Calculated properties

tetragonal HfCr4Al3 (No. 123) by rVV10 (remark: without LO-TO splitting) => maximum zone-center phonon frequency (no LO-TO splitting) 316 cm^-1
rhombohedral Cu2AlInO4 (No. 166) by r2SCAN+D3(BJ)-ATM (remark: without LO-TO splitting) => maximum zone-center phonon frequency (no LO-TO splitting) 795 cm^-1
CaSnSeO6 (P312) by SevenNet-l3i5 (machine-learned potential) (remark: without LO-TO splitting) => maximum zone-center phonon frequency (no LO-TO splitting) 643 cm^-1
cubic potassium hexabromoiridate(IV) (K2IrBr6) (No. 225) by PET-OMat-S (machine-learned potential) (remark: without LO-TO splitting) => maximum zone-center phonon frequency (no LO-TO splitting) 217 cm^-1 [expt.: highest zone-centre phonon 233 cm⁻¹ (295 K, infrared spectroscopy)]
cubic UV2 (No. 227) by MACE-MPA-0 (machine-learned potential) (remark: without LO-TO splitting) => maximum zone-center phonon frequency (no LO-TO splitting) 235 cm^-1
cubic WPd3 (No. 223) by PBEsol (remark: without LO-TO splitting) => maximum zone-center phonon frequency (no LO-TO splitting) 363 cm^-1
monoclinic Sr3RuO6 (No. 12) by MACE-MPA-0 (machine-learned potential) (remark: without LO-TO splitting) => maximum zone-center phonon frequency (no LO-TO splitting) 687 cm^-1
tetragonal Mn2Ir4GaAl (No. 123) by LDA (remark: without LO-TO splitting) => maximum zone-center phonon frequency (no LO-TO splitting) 356 cm^-1
monoclinic Pb2Te3 (No. 15) by PET-OMAD-S (machine-learned potential) (remark: without LO-TO splitting) => maximum zone-center phonon frequency (no LO-TO splitting) 147 cm^-1
rhombohedral SnSi8C (No. 160) by PBEsol (remark: without LO-TO splitting) => maximum zone-center phonon frequency (no LO-TO splitting) 719 cm^-1
rhombohedral SrRuCuZn (No. 160) by PET-OMat-S (machine-learned potential) (remark: without LO-TO splitting) => maximum zone-center phonon frequency (no LO-TO splitting) 235 cm^-1
triclinic C10H7Sb3 (No. 2) by rVV10 (remark: without LO-TO splitting) => maximum zone-center phonon frequency (no LO-TO splitting) 3089 cm^-1
tetragonal ZrAgGe2 (No. 129) by PET-MAD-S 1.6 (machine-learned potential) (remark: without LO-TO splitting) => maximum zone-center phonon frequency (no LO-TO splitting) 210 cm^-1
orthorhombic Ga5Al3AsSb7 (No. 25) by PET-OMAD-S (machine-learned potential) (remark: without LO-TO splitting) => maximum zone-center phonon frequency (no LO-TO splitting) 331 cm^-1
trigonal AuPd2AgSn2 (No. 156) by PBEsol (remark: without LO-TO splitting) => maximum zone-center phonon frequency (no LO-TO splitting) 160 cm^-1
rhombohedral Cd7ZnS7Se (No. 160) by SevenNet-l3i5 (machine-learned potential) (remark: without LO-TO splitting) => maximum zone-center phonon frequency (no LO-TO splitting) 290 cm^-1
orthorhombic ScCuAlSn (No. 47) by PBEsol (remark: without LO-TO splitting) => maximum zone-center phonon frequency (no LO-TO splitting) 317 cm^-1
Sc2RuAlO6 (R-3) by MACE-MPA-0 (machine-learned potential) (remark: without LO-TO splitting) => maximum zone-center phonon frequency (no LO-TO splitting) 631 cm^-1
triclinic C8H28F6N2O4V2 (No. 2) by rVV10 (remark: without LO-TO splitting) => maximum zone-center phonon frequency (no LO-TO splitting) 3211 cm^-1
tetragonal Hf2Cu2GeSiSb2 (No. 115) by HSE06 (remark: without LO-TO splitting) => maximum zone-center phonon frequency (no LO-TO splitting) 300 cm^-1
orthorhombic HfSnMnN (No. 63) by rVV10 (remark: without LO-TO splitting) => maximum zone-center phonon frequency (no LO-TO splitting) 510 cm^-1
cubic ZrRuFePb (No. 216) by SevenNet-0 (machine-learned potential) (remark: without LO-TO splitting) => maximum zone-center phonon frequency (no LO-TO splitting) 155 cm^-1
Au2CuAs (P4/mmm) by PET-MAD-S 1.6 (machine-learned potential) (remark: without LO-TO splitting) => maximum zone-center phonon frequency (no LO-TO splitting) 183 cm^-1
orthorhombic MnPdCo3Ni3 (No. 38) by PET-OMat-S (machine-learned potential) (remark: without LO-TO splitting) => maximum zone-center phonon frequency (no LO-TO splitting) 260 cm^-1
rhombohedral V6C3P (No. 146) by GFN1-xTB (tight binding) (remark: without LO-TO splitting) => maximum zone-center phonon frequency (no LO-TO splitting) 525 cm^-1
rhombohedral In7P4As3 (No. 160), R3m chemical order, 29% hetero-pairs by SevenNet-l3i5 (machine-learned potential) (remark: without LO-TO splitting) => maximum zone-center phonon frequency (no LO-TO splitting) 330 cm^-1
tetragonal ordered La3Ga0.75Al0.25 (No. 123) by PET-OMat-S (machine-learned potential) (remark: without LO-TO splitting) => maximum zone-center phonon frequency (no LO-TO splitting) 160 cm^-1
trigonal Pt2Tl3 (No. 164) by PET-OMat-S (machine-learned potential) (remark: without LO-TO splitting) => maximum zone-center phonon frequency (no LO-TO splitting) 128 cm^-1
tetragonal Ca4CuO5 (No. 87) by MACE-MPA-0 (machine-learned potential) (remark: without LO-TO splitting) => maximum zone-center phonon frequency (no LO-TO splitting) 420 cm^-1
tetragonal Lu3Ta2N5O2 (No. 139) by MACE-MPA-0 (machine-learned potential) (remark: without LO-TO splitting) => maximum zone-center phonon frequency (no LO-TO splitting) 970 cm^-1
trigonal TlGaSSe (No. 156) by r2SCAN+D3(BJ) (remark: without LO-TO splitting) => maximum zone-center phonon frequency (no LO-TO splitting) 289 cm^-1
monoclinic Sc8Ge2N2Se3S (No. 12) by PET-OMAD-S (machine-learned potential) (remark: without LO-TO splitting) => maximum zone-center phonon frequency (no LO-TO splitting) 376 cm^-1